Simulation summary

DFT-PBE gives trigonal LaYO3 (lanthanum yttrium oxide) (P3m1, #156) (+2.4% biaxial strain in the (0001) plane, other dimensions held) a static εr of 31.6. Experiment gives LaYO3 (Pnma) a static permittivity of 29 (film, La2O3 and Y2O3 combined 1:1).
DFT-PBEsol predicts that oP10-iron tetraboride (at 10 GPa) has an electronic density of states near the Fermi level (within about 0.2 eV) of 0.320 states/eV per atom.
HSE06@PBE predicts that trigonal ordered Mg0.5Zn0.5O (P3m1, #156) (P3m1 order with 50% unlike pairs) has a theoretical bandgap of 3.47 eV. Experimentally, Mg0.5Zn0.5O (alloy) has a band gap of 4.5 eV (film).
DFT-PBEsol gives ScInO2Se (P2/m) (at 10 GPa) a first-shell Sc bond distance (max.) of 1.964 Å and a relative volume change of -9.385 %.
PW91 predicts that CuPt-type In0.5Al0.5P (-3.6% biaxial strain in the (0001) plane, other dimensions held) has an effective mass of electrons of 0.31 m_e.
DFT-PBE gives a free-standing 2D crystal of CdF2 (cadmium(II) fluoride) (+3% biaxial strain in its plane) an ionization potential (IP) of 8.62 eV.
HSE06@PBE predicts that monoclinic ordered Hf0.25Zr0.75O2 (Pm, #6) (-1.2% biaxial strain in the (001) plane) has a theoretical Eg^dir of 6.314 eV.
PET-OMAD-S (machine-learned potential) gives tetragonal SnCdSeTe (P4/mmm, #123) a stiffness matrix element C44 of 17.42 GPa, an isotropic Poisson ratio (VRH) of 0.301, an aggregate compressional wave velocity VP of 3.555 km s⁻¹, a polycrystalline transverse sound velocity of 1.897 km s⁻¹ and a Debye temperature from elastic constants of 211.5 K.
DFT-PBE gives hexagonal V4Ru3Cu9 (P-6m2, #187) a net magnetic moment μ of 0.25 Bohr magnetons per atom.
PBE+D4 gives tetragonal Al3P2As (I-4m2, #119) a lowest ω_opt(Γ) (< 0 if imaginary) of 105.2 cm⁻¹.
PET-OMAD-S (machine-learned potential) gives trigonal ScAl2N3 (P3m1, #156) a lowest ω_opt(Γ) (< 0 if imaginary) of 129.2 cm⁻¹.
DFT-PBEsol predicts that Pb2SSe (P4/mmm) (+2% uniaxial strain along [001]) has an avg. transverse strain εT of -0.182 %.
r²SCAN+rVV10 predicts that HfSi3C2Ge2 (P3m1) has an average volume per atom of 14.9 Å³/atom.
PET-OMAD-S (machine-learned potential) gives orthorhombic WTiSi4 (Cmme, #67) an average volume per atom of 13.6 Å³/atom.
AM05 predicts that cubic calcium titanium oxide (Pm-3m, #221) has an average volume per atom of 11.4 Å³/atom. When CaTiO3 (Pnma) is measured, the volume is 11.18 Å³/atom (diffraction).
DFT (LDA) predicts that tetragonal SrCaTiO4 (I4mm, #107) has a harmonic mean of the directional hole effective masses of 1.408 m_e.
DFT-PBE predicts that tetragonal Ni3Cu (I4/mmm, #139) (-1.5% uniaxial strain along [110]) has an electronic density of states near the Fermi level (within about 0.2 eV) of 1.263 states/eV per atom, an average vF of 2.125 10⁵ m/s, a spin polarization P close to the Fermi level of -68.28 %, a highest spin moment of any atom of 0.550 μB, a total energy per atom referenced to zero strain of 1.843 meV/atom and a σ (uniaxial, tension positive) of -3.550 GPa.
DFT-r2SCAN predicts that trigonal Ir3CoAl6 (P3m1, #156) (remark: doubtful: it includes the strain energy of another functional's geometry) has a formation energy of -0.75 eV per atom.
DFT-HSE06 gives orthorhombic NaAgCr2F8 (Immm, #71) a theoretical bandgap of 3.63 eV.
SevenNet-0 (machine-learned potential) predicts that monoclinic MgPbB4C4 (P2/m, #10) has a bulk elastic modulus of 142 GPa.
PET-OMAD-S (machine-learned potential) gives tetragonal BaCu2Se2 (I4/mmm, #139) an average volume per atom of 20.7 Å³/atom. Experiment gives it a volume of 21.52 Å³/atom (diffraction).
MACE-MPA-0 (machine-learned potential) predicts that monoclinic NiPd5Ge2Si (Pm, #6) has a formation energy of -0.51 eV per atom.
DFT-r2SCAN predicts that a free-standing 2D crystal of TaWS2Te2 has a formation energy of -0.57 eV per atom.
DFT-PBEsol gives rhombohedral ordered HgS0.5Te0.5 (R3m, #160) (on the lattice of Cd2STe) a ⟨dNN⟩ of 2.597 Å and a mean distance d_avg of the 4 nearest atoms from the Hg site of 2.675 Å.